Calculated properties

Task: estimate the PBEsol result for Zn4SeTe3 in Pm.
Answer: bulk modulus K 53 GPa

Q: What does GW (G0W0 from PBE) give for tetragonal strontium dicarbide in No. 139?
A: The computed lowest direct band-gap energy E_dir is 4.274 eV.

Task: estimate the PBE+D3(BJ) result for ordered In0.25Ga0.75Te in No. 156 (under biaxial strain of +3% in the (0001) plane, other dimensions fixed).
Answer: strain energy Es 13.12 meV per atom and average in-plane stress (tensile positive) 2.170 GPa

Task: estimate the RPBE result for Ta2VC3 in No. 164.
Answer: near-Fermi-level density of states (DOS, window half-width ≈ 0.2 eV) 0.413 states/eV per atom

Task: estimate the PBEsol result for cubic tin monotelluride.
Answer: arithmetic mean of the Voigt and Reuss shear moduli 30.96 GPa, Young's modulus E in the Hill approximation 76.23 GPa, c11 137.6 GPa, c12 2.08 GPa, c44 17.20 GPa and ν (Hill average) 0.231
Measurements on it find a shear modulus of 20.8 GPa (isotropic average of measured elastic constants), a Young's modulus of 51.2 GPa (ultrasonic pulse echo), a C11 of 109.3 GPa (cubic, 293 K), a C12 of 2.1 GPa (298 K), a C44 of 9.69 GPa (298 K) and a Poisson's ratio of 0.3 (ultrasonic pulse echo).

Task: estimate the HSEsol result for a sheet of GeSe (+1.5% biaxial strain in its plane).
Answer: IP 5.36 eV

Q: What does PBEsol give for Al3As2Sb in No. 44 (+2% uniaxial strain parallel to [010]) (remark: without LO-TO splitting)?
A: The highest-frequency Γ mode without LO–TO splitting is 344 1/cm.

Q: What does WC give for KAgO in F-43m?
A: The atomic volume is 17.7 Å^3/atom.
Experiment gives KAgO (I-4m2) a volume of 22.20 Å³/atom (diffraction).

Task: estimate the PBEsol result for ZrNbSi4 in No. 22.
Answer: E_f -0.66 eV atom⁻¹

Q: What does PBEsol give for BiP6 in No. 12 (+1.5% uniaxial strain parallel to [001])?
A: The computed electronic band gap is 0.00 eV.

Task: estimate the PET-OMAD-S (machine-learned potential) result for ScTaInAs in No. 59.
Answer: atomic volume 20.3 Å^3/atom

Task: estimate the PBE result for B2 RuAl in Pm-3m.
Answer: theoretical density 7.844 g/cm³, average distance from each atom to its closest neighbor 2.602 Å, a-axis lattice constant 3.004 Å and mean distance d_avg of the 12 nearest atoms from the Al site 2.736 Å
In experiments on it, the density is 7.87 g/cm³ (CsCl type (B2), theoretical density) and a = 2.992 Å (diffraction).